monoclinic Tl4SnS3 (P2_1/c, #14) | r²SCAN+rVV10 | shear elastic modulus: 11 GPa | Young modulus: 28 GPa
tetragonal Fe4Co4C(103) surface (I4/mmm, #139) | r2SCAN meta-GGA | γ_surf: 2.23 J m⁻²
tetragonal MgIn2GeN4 (I-42m, #121) | r2SCAN meta-GGA | ρ: 5.84 g/cc | energy relative to the most stable decomposition products: 40 meV/atom | cohesive energy: 4.07 eV atom⁻¹
tetragonal NiZn2Al (P4_2/mnm, #136) | the learned potential PET-OMATPES, at its own relaxed structure and not DFT's | volume after relaxation with a machine learning potential: 15.00 Å³ per atom | ML-potential energy of formation for structures optimised with the same potential: -0.173 eV atom⁻¹ | energy relative to competing phases from a machine-learning potential at its own optimized geometries: 183 meV/atom
monoclinic BaAuInO4 (C2/c, #15) | r2SCAN meta-GGA | theoretical E_gap: 1.97 eV
marcasite LiO2 | HSE06 hybrid DFT | theoretical E_gap: 2.25 eV
orthorhombic LaGa2P3 (Amm2, #38) | r²SCAN+rVV10 | net magnetic moment μ: 0.00 Bohr magnetons per atom
Cr3Zn3C (Fd-3m) | r2SCAN meta-GGA | net magnetic moment μ: 0.00 Bohr magnetons per atom
tetragonal YBeBO4 (I-4, #82) | r2SCAN meta-GGA | ρ: 4.28 g/cc | energy relative to the most stable decomposition products: 122 meV/atom | cohesive energy: 6.78 eV atom⁻¹
monoclinic FeCN3H6S2 (P2_1/c, #14) | HSE06 hybrid DFT | theoretical smallest direct band-gap energy E_g,dir: 3.05 eV
cubic Ag3HgGaTe4 (P-43m, #215) | r²SCAN+rVV10 | mean atomic volume: 29.4 Å³ per atom
A15 Nb3Sn | r2SCAN meta-GGA | E_f: -0.23 eV atom⁻¹ [observed: NbSn0.3333 (alloy, Pm-3n): formation enthalpy -21.59 kJ/mol (298 K, Knudsen effusion mass spectrometry at high temperature)]
rhombohedral K3SbSe4(11-20) surface (R3c, #161) | r²SCAN+rVV10 | γ_surf: 0.32 J m⁻²
monoclinic SrLa2MnO6 (P2_1/m, #11) | HSE06 hybrid DFT | maximum local moment m_max: 2.62 μ_B | J_s: 0.00 T | min(E_non-FM) − E_FM: -23 meV per magnetic atom
triclinic Fe9Sn (P-1, #2) | r2SCAN meta-GGA | net magnetic moment μ: 2.34 Bohr magnetons per atom
SnGe (P21/m), (011) surface | r2SCAN meta-GGA | WF: 4.50 eV